{"compound": "AcFeN₃", "space_group": "No. 12", "method": "r2SCAN", "cell volume per atom [Å³/atom]": 17.1}
{"compound": "Cs₂HfSe₃", "space_group": "No. 63", "method": "r²SCAN+rVV10", "cell volume per atom [Å³/atom]": 36.4}
{"compound": "Bi4(Te2O10)(IO3)2Cl2", "space_group": "Cc", "measured": "volume 16.33 Å³/atom (293 K, diffraction)", "method": "r2SCAN", "cell volume per atom [Å³/atom]": 16.6}
{"compound": "Y₂Ta₄Al₃N₃", "space_group": "No. 15", "method": "r2SCAN", "cell volume per atom [Å³/atom]": 15.4}
{"compound": "HfTiIn₂", "space_group": "No. 123", "method": "r2SCAN", "cell volume per atom [Å³/atom]": 20.4}
{"compound": "DyPdGe", "space_group": "No. 59", "method": "r2SCAN", "cell volume per atom [Å³/atom]": 19.3}
{"compound": "Ca₂CuAu₃Zn₄", "space_group": "No. 115", "method": "r2SCAN", "cell volume per atom [Å³/atom]": 19.2}
{"compound": "LiMnCr2F8", "space_group": "Cmm2", "method": "r²SCAN+U", "cell volume per atom [Å³/atom]": 11.8}
{"compound": "NaP4N7", "space_group": "C2/c", "method": "r2SCAN", "cell volume per atom [Å³/atom]": 11.0}
{"compound": "Na₃Yb₂(BO₃)₃", "space_group": "No. 38", "method": "r2SCAN", "cell volume per atom [Å³/atom]": 10.8}
{"compound": "ZrIr4Zn2Sn", "space_group": "P4/mmm", "method": "r2SCAN", "cell volume per atom [Å³/atom]": 15.4}
{"compound": "Eu₃YV₄O₁₆", "space_group": "No. 21", "method": "r2SCAN", "cell volume per atom [Å³/atom]": 13.8}